{"compound": "Ag4 In1 Y1", "space_group": "No. 216", "method": "DFT (LDA)", "remark": "doubtful", "electronic DOS in a window of about ±0.2 eV centered on the Fermi energy [states/eV per atom]": 0.076}
{"compound": "HgZnSSe", "space_group": "P4/mmm", "method": "DFT-PBEsol", "electronic DOS in a window of about ±0.2 eV centered on the Fermi energy [states/eV per atom]": 0.290, "Fermi-surface average of vF [10⁵ m/s]": 6.633}
{"compound": "Ag1 In1", "space_group": "No. 123", "method": "revPBE+D3(BJ)", "electronic DOS in a window of about ±0.2 eV centered on the Fermi energy [states/eV per atom]": 0.339, "Fermi-surface average of vF [10⁵ m/s]": 11.66}
{"compound": "Au1 Ge2 Pb2", "space_group": "No. 41", "method": "DFT-PBE", "electronic DOS in a window of about ±0.2 eV centered on the Fermi energy [states/eV per atom]": 0.450}
{"compound": "Mo1 O6 Re1", "space_group": "No. 123", "system": "+2% [100] uniaxial strain", "method": "rev-vdW-DF2", "electronic DOS in a window of about ±0.2 eV centered on the Fermi energy [states/eV per atom]": 0.158}
{"compound": "La3AlC", "space_group": "Pm-3m", "method": "DFT-PBEsol", "electronic DOS in a window of about ±0.2 eV centered on the Fermi energy [states/eV per atom]": 0.803}
{"compound": "Au1 In1", "space_group": "No. 221", "method": "PBE+D3(BJ)", "electronic DOS in a window of about ±0.2 eV centered on the Fermi energy [states/eV per atom]": 0.450}
{"compound": "AuBi4", "space_group": "Ccce", "system": "on the lattice of AuSn4", "method": "DFT (r2SCAN)", "electronic DOS in a window of about ±0.2 eV centered on the Fermi energy [states/eV per atom]": 0.435}
{"compound": "Ge4 Si1 Sn3", "space_group": "No. 146", "method": "DFT-PBEsol", "electronic DOS in a window of about ±0.2 eV centered on the Fermi energy [states/eV per atom]": 0.334}
{"compound": "C1 Ge1 Pb1 Sn1", "space_group": "No. 160", "method": "DFT (LDA)", "electronic DOS in a window of about ±0.2 eV centered on the Fermi energy [states/eV per atom]": 0.189, "Fermi-surface average of vF [10⁵ m/s]": 4.816}
{"compound": "L10 FePt", "system": "pressurized to 20 GPa", "method": "DFT (LDA)", "electronic DOS in a window of about ±0.2 eV centered on the Fermi energy [states/eV per atom]": 0.783, "Fermi-surface average of vF [10⁵ m/s]": 4.316, "spin polarization near the Fermi level [%]": -8.16, "maximum local spin moment [μ_B]": 2.679, "measured": "FePt (P4/mmm): ordered moment = 2.8 μB (for Fe, by neutron diffraction, on a bulk sample)"}
{"compound": "Bi2 Fe1 O6 Ru1", "space_group": "No. 146", "system": "+3.6% strain along [0001], no Poisson relaxation", "method": "DFT (r2SCAN)", "electronic DOS in a window of about ±0.2 eV centered on the Fermi energy [states/eV per atom]": 0.596, "spin polarization near the Fermi level [%]": 4.94, "maximum local spin moment [μ_B]": 3.927}
{"compound": "CdSiSeTe2", "space_group": "R3m", "system": "-3.6% biaxial strain in the (0001) plane, other dimensions held", "method": "DFT (LDA)", "remark": "doubtful: the k-mesh, or the interpolation on it, may be too coarse", "electronic DOS in a window of about ±0.2 eV centered on the Fermi energy [states/eV per atom]": 0.375}
{"compound": "Hf1 N4 Nb1 Ti2", "space_group": "No. 10", "system": "pressurized to 4 GPa", "method": "DFT-PBEsol", "electronic DOS in a window of about ±0.2 eV centered on the Fermi energy [states/eV per atom]": 0.405}
{"compound": "C1 Ge2", "space_group": "No. 164", "method": "SCAN", "electronic DOS in a window of about ±0.2 eV centered on the Fermi energy [states/eV per atom]": 0.235}
{"compound": "C1 S2 Ti2", "space_group": "No. 139", "method": "DFT (r2SCAN)", "remark": "doubtful", "electronic DOS in a window of about ±0.2 eV centered on the Fermi energy [states/eV per atom]": 0.191}